Simulation summary

MoCr<sub>2</sub>O<sub>6</sub> (P4<sub>2</sub>/mnm, No. 136), at T = 600 K by r²SCAN+U -> phonon thermal conductivity (κ<sub>ph</sub>) 10 W/mK, isotopically pure lattice thermal conductivity 10 W/mK, lattice thermal conductivity at a grain size of 100 nm 7.2 W/mK, lattice thermal diffusivity 2.8 mm²/s, isochoric heat capacity per unit volume 3.66 MJ/(m³ K), heat-capacity-weighted anharmonic linewidth (% of frequency) 2.6
Cu<sub>2</sub>O<sub>3</sub> (Fdd2, No. 43), at T = 600 K by r²SCAN -> phonon thermal conductivity (κ<sub>ph</sub>) 12 W/mK, isotopically pure lattice thermal conductivity 12 W/mK, lattice thermal conductivity at a grain size of 100 nm 8.0 W/mK, lattice thermal diffusivity 3.1 mm²/s, isochoric heat capacity per unit volume 3.88 MJ/(m³ K), heat-capacity-weighted anharmonic linewidth (% of frequency) 1.4
Y<sub>4</sub>CaSrS<sub>8</sub> (R3m, No. 160), at T = 600 K by r²SCAN+rVV10 -> lattice contribution to the thermal conductivity parallel to a 2.0 W/mK, lattice thermal conductivity κ<sub>l</sub> in the b direction 2.0 W/mK, lattice part of the thermal conductivity along c 2.1 W/mK
NiMgGeO<sub>4</sub> (Imma, No. 74), at T = 600 K by r²SCAN+U -> phonon thermal conductivity (κ<sub>ph</sub>) 14 W/mK, isotopically pure lattice thermal conductivity 15 W/mK, lattice thermal conductivity at a grain size of 100 nm 8.6 W/mK, lattice thermal diffusivity 3.8 mm²/s, isochoric heat capacity per unit volume 3.78 MJ/(m³ K), heat-capacity-weighted anharmonic linewidth (% of frequency) 2.1
BeLi<sub>2</sub>SiO<sub>4</sub> (Pc, No. 7), at T = 600 K by r²SCAN -> phonon thermal conductivity (κ<sub>ph</sub>) 12 W/mK, isotopically pure lattice thermal conductivity 12 W/mK, lattice thermal conductivity at a grain size of 100 nm 8.5 W/mK, lattice thermal diffusivity 2.8 mm²/s, isochoric heat capacity per unit volume 4.06 MJ/(m³ K), heat-capacity-weighted anharmonic linewidth (% of frequency) 2.0
KCdZn<sub>2</sub>B<sub>2</sub>O<sub>6</sub>F (P-31c, No. 163), at T = 300 K by r²SCAN -> lattice contribution to the thermal conductivity parallel to a 1.8 W/mK, lattice thermal conductivity κ<sub>l</sub> in the b direction 1.8 W/mK, lattice part of the thermal conductivity along c 1.5 W/mK
Sn<sub>2</sub>PtFeTa<sub>2</sub> (I-42d, No. 122), at T = 600 K by r²SCAN -> lattice contribution to the thermal conductivity parallel to a 5.3 W/mK, lattice thermal conductivity κ<sub>l</sub> in the b direction 5.3 W/mK, lattice part of the thermal conductivity along c 4.7 W/mK
Mn<sub>3</sub>OF<sub>5</sub> (C2/m, No. 12), at T = 300 K by r²SCAN+U -> phonon thermal conductivity (κ<sub>ph</sub>) 4.9 W/mK, isotopically pure lattice thermal conductivity 4.9 W/mK, lattice thermal conductivity at a grain size of 100 nm 4.0 W/mK, lattice thermal diffusivity 1.7 mm²/s, isochoric heat capacity per unit volume 2.84 MJ/(m³ K), heat-capacity-weighted anharmonic linewidth (% of frequency) 2.9
LaCo3O6 (C2/m), at 600 K by r²SCAN+U -> phonon thermal conductivity (κ<sub>ph</sub>) 14 W/mK, isotopically pure lattice thermal conductivity 14 W/mK, lattice thermal conductivity at a grain size of 100 nm 12 W/mK, lattice thermal diffusivity 4.4 mm²/s, isochoric heat capacity per unit volume 3.25 MJ/(m³ K), heat-capacity-weighted anharmonic linewidth (% of frequency) 1.3
SrSi(BO3)2 (R-3), at 600 K by r²SCAN -> lattice contribution to the thermal conductivity parallel to a 7.1 W/mK, lattice thermal conductivity κ<sub>l</sub> in the b direction 7.1 W/mK, lattice part of the thermal conductivity along c 3.1 W/mK
ZrAs<sub>2</sub>O<sub>7</sub> (C2/c, No. 15), at T = 600 K by r²SCAN -> lattice contribution to the thermal conductivity parallel to a 2.7 W/mK, lattice thermal conductivity κ<sub>l</sub> in the b direction 2.0 W/mK, lattice part of the thermal conductivity along c 2.9 W/mK
chi-Co<sub>3</sub>W, at T = 600 K by r²SCAN (remark: metallic, and in good metals electrons carry most of the heat; the lattice part leaves out scattering by electrons, so may be too high) -> phonon thermal conductivity (κ<sub>ph</sub>) 9.0 W/mK, isotopically pure lattice thermal conductivity 9.0 W/mK, lattice thermal conductivity at a grain size of 100 nm 7.1 W/mK, lattice thermal diffusivity 2.5 mm²/s, isochoric heat capacity per unit volume 3.52 MJ/(m³ K), heat-capacity-weighted anharmonic linewidth (% of frequency) 0.89
CsV<sub>3</sub>O<sub>12</sub>Se<sub>2</sub> (P6<sub>3</sub>, No. 173), at T = 300 K by r²SCAN -> lattice contribution to the thermal conductivity parallel to a 2.3 W/mK, lattice thermal conductivity κ<sub>l</sub> in the b direction 2.3 W/mK, lattice part of the thermal conductivity along c 1.3 W/mK
RuLiCs<sub>2</sub>Cl<sub>6</sub> (P-3m1, No. 164), at T = 300 K by r²SCAN+rVV10 -> lattice contribution to the thermal conductivity parallel to a 0.84 W/mK, lattice thermal conductivity κ<sub>l</sub> in the b direction 0.84 W/mK, lattice part of the thermal conductivity along c 1.3 W/mK
InNaS<sub>2</sub> (R-3m, No. 166), at T = 300 K by r²SCAN -> lattice contribution to the thermal conductivity parallel to a 3.4 W/mK, lattice thermal conductivity κ<sub>l</sub> in the b direction 3.4 W/mK, lattice part of the thermal conductivity along c 1.9 W/mK
α-NbO2 (I41/a), at 300 K by r²SCAN -> phonon thermal conductivity (κ<sub>ph</sub>) 6.2 W/mK, isotopically pure lattice thermal conductivity 6.2 W/mK, lattice thermal conductivity at a grain size of 100 nm 4.6 W/mK, lattice thermal diffusivity 2.3 mm²/s, isochoric heat capacity per unit volume 2.71 MJ/(m³ K), heat-capacity-weighted anharmonic linewidth (% of frequency) 2.4 [experimental value: NbO2 (I41/a): thermal conductivity = 3 W/(m K) (film, 68 nm, in the basal plane, 295 K, time-domain thermoreflectance)]
beta-MoO<sub>3</sub> (P2<sub>1</sub>/c, No. 14), at T = 600 K by r²SCAN -> phonon thermal conductivity (κ<sub>ph</sub>) 3.1 W/mK, isotopically pure lattice thermal conductivity 3.1 W/mK, lattice thermal conductivity at a grain size of 100 nm 2.9 W/mK, lattice thermal diffusivity 1.1 mm²/s, isochoric heat capacity per unit volume 2.74 MJ/(m³ K), heat-capacity-weighted anharmonic linewidth (% of frequency) 5.3
AlNdO<sub>3</sub> (R-3c, No. 167), at T = 600 K by r²SCAN -> lattice contribution to the thermal conductivity parallel to a 3.9 W/mK, lattice thermal conductivity κ<sub>l</sub> in the b direction 3.9 W/mK, lattice part of the thermal conductivity along c 5.5 W/mK
NiSi3P4 (I-42m), at 600 K by r²SCAN -> phonon thermal conductivity (κ<sub>ph</sub>) 20 W/mK, isotopically pure lattice thermal conductivity 21 W/mK, lattice thermal conductivity at a grain size of 100 nm 10 W/mK, lattice thermal diffusivity 9.0 mm²/s, isochoric heat capacity per unit volume 2.26 MJ/(m³ K), heat-capacity-weighted anharmonic linewidth (% of frequency) 0.98
Zn<sub>2</sub>SiO<sub>5</sub> (Imm2, No. 44), at T = 300 K by r²SCAN -> lattice contribution to the thermal conductivity parallel to a 7.4 W/mK, lattice thermal conductivity κ<sub>l</sub> in the b direction 5.9 W/mK, lattice part of the thermal conductivity along c 7.6 W/mK
kesterite SnZnCu<sub>2</sub>Se<sub>4</sub>, at T = 300 K by r²SCAN -> phonon thermal conductivity (κ<sub>ph</sub>) 7.2 W/mK, isotopically pure lattice thermal conductivity 7.2 W/mK, lattice thermal conductivity at a grain size of 100 nm 2.8 W/mK, lattice thermal diffusivity 4.2 mm²/s, isochoric heat capacity per unit volume 1.71 MJ/(m³ K), heat-capacity-weighted anharmonic linewidth (% of frequency) 2.6 [experimental value: thermal conductivity = 3.2 W/(m K)]
TiCuF<sub>6</sub> (P-1, No. 2), at T = 300 K by r²SCAN -> phonon thermal conductivity (κ<sub>ph</sub>) 2.9 W/mK, isotopically pure lattice thermal conductivity 2.9 W/mK, lattice thermal conductivity at a grain size of 100 nm 2.6 W/mK, lattice thermal diffusivity 1.1 mm²/s, isochoric heat capacity per unit volume 2.71 MJ/(m³ K), heat-capacity-weighted anharmonic linewidth (% of frequency) 5.5
LaSbO4 (C2/c), at 300 K by r²SCAN -> phonon thermal conductivity (κ<sub>ph</sub>) 7.2 W/mK, isotopically pure lattice thermal conductivity 7.2 W/mK, lattice thermal conductivity at a grain size of 100 nm 4.7 W/mK, lattice thermal diffusivity 3.1 mm²/s, isochoric heat capacity per unit volume 2.31 MJ/(m³ K), heat-capacity-weighted anharmonic linewidth (% of frequency) 1.7
FeMn<sub>2</sub>F<sub>6</sub> (P4<sub>2</sub>/mnm, No. 136), at T = 300 K by r²SCAN+U -> lattice contribution to the thermal conductivity parallel to a 5.3 W/mK, lattice thermal conductivity κ<sub>l</sub> in the b direction 5.3 W/mK, lattice part of the thermal conductivity along c 6.9 W/mK
ordered ZnTe<sub>0.2</sub>Se<sub>0.8</sub> (I-4m2, No. 119), at T = 600 K by r²SCAN -> lattice contribution to the thermal conductivity parallel to a 5.5 W/mK, lattice thermal conductivity κ<sub>l</sub> in the b direction 5.5 W/mK, lattice part of the thermal conductivity along c 4.0 W/mK
GaNiAgF<sub>6</sub> (P-31c, No. 163), at T = 300 K by r²SCAN+U -> lattice contribution to the thermal conductivity parallel to a 2.5 W/mK, lattice thermal conductivity κ<sub>l</sub> in the b direction 2.5 W/mK, lattice part of the thermal conductivity along c 1.1 W/mK
Mn<sub>2</sub>CaP<sub>2</sub> (P-3m1, No. 164), at T = 600 K by r²SCAN -> lattice contribution to the thermal conductivity parallel to a 5.1 W/mK, lattice thermal conductivity κ<sub>l</sub> in the b direction 5.1 W/mK, lattice part of the thermal conductivity along c 4.4 W/mK
InTe (R-3m, No. 166), at T = 300 K by r²SCAN+rVV10 -> lattice contribution to the thermal conductivity parallel to a 6.8 W/mK, lattice thermal conductivity κ<sub>l</sub> in the b direction 6.8 W/mK, lattice part of the thermal conductivity along c 1.2 W/mK [experimental value: InTe (I4/mcm): thermal conductivity = 1 W/(m K) (300 K), thermal conductivity = 1.2 W/(m K) (single crystal, along c, 300 K, less the electrons' part, PPMS thermal transport option)]
Ca<sub>2</sub>CN<sub>2</sub>F<sub>2</sub> (P-3m1, No. 164), at T = 600 K by r²SCAN -> lattice contribution to the thermal conductivity parallel to a 3.7 W/mK, lattice thermal conductivity κ<sub>l</sub> in the b direction 3.7 W/mK, lattice part of the thermal conductivity along c 2.4 W/mK
In<sub>4</sub>CdP<sub>4</sub>S (R3m, No. 160), at T = 300 K by r²SCAN+rVV10 -> lattice contribution to the thermal conductivity parallel to a 23 W/mK, lattice thermal conductivity κ<sub>l</sub> in the b direction 23 W/mK, lattice part of the thermal conductivity along c 15 W/mK
PtCoF<sub>6</sub> (P-31c, No. 163), at T = 300 K by r²SCAN+U -> phonon thermal conductivity (κ<sub>ph</sub>) 6.3 W/mK, isotopically pure lattice thermal conductivity 6.3 W/mK, lattice thermal conductivity at a grain size of 100 nm 4.5 W/mK, lattice thermal diffusivity 2.2 mm²/s, isochoric heat capacity per unit volume 2.82 MJ/(m³ K), heat-capacity-weighted anharmonic linewidth (% of frequency) 2.3
Ta<sub>2</sub>MgBa<sub>3</sub>O<sub>9</sub> (P-3m1, No. 164), at T = 300 K by r²SCAN -> lattice contribution to the thermal conductivity parallel to a 6.4 W/mK, lattice thermal conductivity κ<sub>l</sub> in the b direction 6.4 W/mK, lattice part of the thermal conductivity along c 5.6 W/mK